DFT results

1. B2 ScAg in Pm-3m: SCAN mean atomic volume 19.6 Å³/atom; vs measured: volume 19.86 Å³/atom (diffraction)
2. CaLi in Pm-3m: PET-MAD-S 1.6 (machine-learned potential) mean atomic volume 31.6 Å³/atom
3. rock-salt NbC in Fm-3m, at 3 GPa: r2SCAN meta-GGA mean atomic volume 11.1 Å³/atom; vs measured: NbC (Fm-3m) at ambient pressure: volume 11.16 Å³/atom (diffraction)
4. rhombohedral LaAlO3 in R-3c, at 3 GPa: r2SCAN meta-GGA mean atomic volume 10.7 Å³/atom; vs measured: LaAlO3 (R-3c) at ambient pressure: volume 10.85 Å³/atom (diffraction)
5. cubic perovskite KTaO3, under biaxial strain of +2% in the (001) plane: PW91 mean atomic volume 13.5 Å³/atom; vs measured: unstrained KTaO3 (Pm-3m): volume 12.69 Å³/atom (298 K, diffraction)
6. GaAs, pressure: 1 GPa: r2SCAN meta-GGA mean atomic volume 22.6 Å³/atom; vs measured: GaAs (F-43m) at ambient pressure: volume 22.59 Å³/atom (diffraction)
7. PtTe in P63/mmc: DFT (PBE) mean atomic volume 22.2 Å³/atom; vs measured: volume 19.93 Å³/atom (diffraction)
8. B2 MgAu, -1.6% strain applied along the [001] axis: vdW-DF-cx mean atomic volume 17.4 Å³/atom; vs measured: unstrained MgAu (Pm-3m): volume 17.31 Å³/atom (diffraction)
9. hexagonal HfB2: DFT (PBE) mean atomic volume 10.0 Å³/atom; vs measured: volume 9.90 Å³/atom (diffraction)
10. ordered Zr0.5Ti0.5N in P4/mmm, SL with (m, n) = (1, 1): CHGNet 0.3.0 (machine-learned potential) mean atomic volume 11.1 Å³/atom
11. rhombohedral NaN3, R-3m starting geometry: vdW-DF-C09 mean atomic volume 14.3 Å³/atom
12. Al: DFT (PBEsol) mean atomic volume 16.1 Å³/atom; vs measured: volume 16.60 Å³/atom (diffraction)
13. SrCd2Si2 in P-3m1: DFT (PBE) mean atomic volume 25.7 Å³/atom
14. zinc-blende CdSe in F-43m: PET-MAD-S 1.6 (machine-learned potential) mean atomic volume 28.9 Å³/atom; vs measured: CdSe (P63mc): volume 28.05 Å³/atom (diffraction)
15. rutile SnO2 in P42/mnm: DFT (PBE) mean atomic volume 12.6 Å³/atom; vs measured: volume 11.97 Å³/atom (diffraction)
16. BN in F-43m: rSCAN mean atomic volume 5.9 Å³/atom; vs measured: volume 5.91 Å³/atom (diffraction)
17. Ru, pressure: 6 GPa: EAM (force field) mean atomic volume 13.4 Å³/atom; vs measured: Ru (P63/mmc) at ambient pressure: volume 13.55 Å³/atom (diffraction)
18. YCo2Si2 in I4/mmm: DFT (PBEsol) mean atomic volume 14.2 Å³/atom
19. L12 ScPt3 in Pm-3m: DFT-LDA mean atomic volume 15.1 Å³/atom; vs measured: volume 15.45 Å³/atom (diffraction)
20. ordered Cd0.5Zn0.5S in P-4m2: DFT (PBEsol) mean atomic volume 21.8 Å³/atom
21. ScNi in Pm-3m: DFT (PBEsol) mean atomic volume 15.2 Å³/atom; vs measured: volume 15.94 Å³/atom (diffraction)
22. AuCd-type MoIr: PW91 mean atomic volume 15.0 Å³/atom; vs measured: volume 14.64 Å³/atom (diffraction)
23. minrecordite CaZnC2O6: DFT (PBEsol) mean atomic volume 10.7 Å³/atom
24. AlB2-type MgB2 in P6/mmm: r2SCAN meta-GGA mean atomic volume 9.5 Å³/atom; vs measured: volume 9.68 Å³/atom (diffraction)